Computed values

Calculations on LiIr2AgO6 in R3 with MACE-MPA-0 (machine-learned potential) yield a VRH shear modulus G of 53.92 GPa, a VRH Young's modulus of 145.4 GPa, a second-order elastic constant C11 of 257.6 GPa, a second-order elastic constant C12 of 138.1 GPa, a second-order elastic constant C13 of 133.4 GPa and a second-order elastic constant C33 of 164.1 GPa.

With N12, we obtain for C16H24Br4CuN2 in C2 a highest spin moment of any atom of 0.378 Bohr magnetons.

With DFT (PBEsol), we obtain for scheelite-type NaO4I (+1% biaxial strain in (001), no Poisson relaxation) a lowest zone-centre optic mode frequency (negative when imaginary) of 86.89 cm-1, an orientationally averaged electronic relative permittivity εr,∞ of 3.294 and a directionally averaged long-wavelength refractive index of 1.815. Experimentally, unstrained NaO4I (H0_4, tetragonal, I41/a) has a refractive index of 1.743 (at 589 nm, along c).

Calculations on CsRbCdFeH6 in P3m1 with PET-OMat-S (machine-learned potential) yield a second-order elastic constant C44 of 8.47 GPa, a Poisson's ratio νH in the Hill approximation of 0.237, a longitudinal acoustic velocity (polycrystalline average) of 3.200 km/s, a transverse acoustic velocity vT in polycrystalline form of 1.879 km/s and a Debye temperature from elastic constants of 240.4 K.

Calculations on Mg5Zn in Amm2 with hybrid DFT (HSE06) yield a computed Eg of 0.0 eV.

With DFT (LDA), we obtain for FePt4Pd3 in I4/mmm a computed Eg of 0.0 eV.

Calculations on Ti3S2Se2Te2 in P3m1 with HSE06+D3(BJ) yield a mean density of states in a window of roughly ±0.2 eV centred on EF of 0.239 states/eV per atom.

With DFT (r2SCAN), we obtain for FeCu7 in Fm-3m (remark: not the ground state) a formation energy per atom of 0.1 eV atom⁻¹.

Calculations on FeMnSb2O8 in Cmmm with DFT (PBEsol) yield a net spin moment of 0.6 μ_B/atom.

With DFT (r2SCAN), we obtain for ZrTiGe in P-62m (external pressure of 10 GPa) a mean density of states in a window of roughly ±0.2 eV centred on EF of 0.553 states/eV per atom.

Calculations on Hf2WS2Se4 in P3m1 with r2SCAN+D3(BJ) yield a mean atomic volume of 23 Å³ per atom.

Calculations on ZrCo3Ge2Si2 in Pm with r2SCAN+rVV10 yield a mean atomic volume of 14 Å³ per atom.

With hybrid DFT (HSE06), we obtain for stannite CZGS (under uniaxial strain of +2% in the [001] direction) a photon energy at which the absorption coefficient reaches 10 μm⁻¹ of 3.075 eV, an optical reflectance for 589 nm light of 20.77 %, a refractive index at 589 nm of 2.672, a 589 nm extinction coefficient of 0.067, a refractive index at 193 nm of 2.531 and a 193 nm extinction coefficient of 1.301. As measured, unstrained Cu2ZnGeS4 (phase not stated) has a refractive index of 2.65 (at 886 nm, at photon energy 1.4 eV).

Calculations on V11Ir in Immm with r2SCAN+rVV10 yield a mean density of states in a window of roughly ±0.4 eV centred on EF of 1.186 states/eV per atom.

With MACE-MPA-0 (machine-learned potential), we obtain for Ti3TaRu3Co in P4mm a formation energy per atom of -0.6 eV atom⁻¹.

Calculations on NaGeP in R3m with RPA@r2SCAN yield a formation energy per atom of -0.4 eV atom⁻¹.

Calculations on Mo3Au in Pm-3n with LAK yield a formation energy per atom of 0.2 eV atom⁻¹.

With DFT (PBEsol), we obtain for Sr2TaO4 in I4/mmm (under uniaxial strain of +1.5% in the [100] direction) a mean atomic volume of 15 Å³ per atom.

With DFT (r2SCAN), we obtain for SrCaAsN in Cmcm a theoretical density of 4.132 g/cc, an avg. NN distance rNN of 2.512 angstrom, a cell parameter a of 3.900 angstrom, a b of 19.05 angstrom, a c lattice constant of 4.688 angstrom and an As-site bond length averaged over the 2 nearest neighbours of 2.648 angstrom.

Calculations on In2Ge2O7 in C2/m (at 9 GPa) with DSH yield a computed Eg of 5.6 eV. As measured, In2Ge2O7 (C2/m) at ambient pressure has a band gap of 4.43 eV.

Calculations on platinum (under uniaxial strain of -2.4% in the [001] direction) with EAM (force field) yield a mean atomic volume of 15 Å³ per atom. Measurements on unstrained Pt (Fm-3m) find a volume of 15.08 Å³/atom (diffraction).

Calculations on LiVOsSn in F-43m with optB88-vdW yield a Poisson's ratio νH in the Hill approximation of 0.356, a longitudinal acoustic velocity (polycrystalline average) of 4.771 km/s, a transverse acoustic velocity vT in polycrystalline form of 2.257 km/s and a Debye temperature from elastic constants of 306.3 K.

With DFT (r2SCAN), we obtain for Co2Ni3Al4 in Pmmm a mean density of states in a window of roughly ±0.2 eV centred on EF of 0.668 states/eV per atom, a spin polarization near the Fermi level of -48.96 % and a highest spin moment of any atom of 2.015 Bohr magnetons.

With PET-MAD-S 1.6+D3(BJ) (machine-learned potential), we obtain for Mg6Zn3HgS2Te8 in Cm (under biaxial strain of +1% in the (100) plane) a total energy per atom referenced to zero strain of 1.400 meV per atom and a half-trace of the in-plane stress tensor (compression negative) of 0.744 GPa.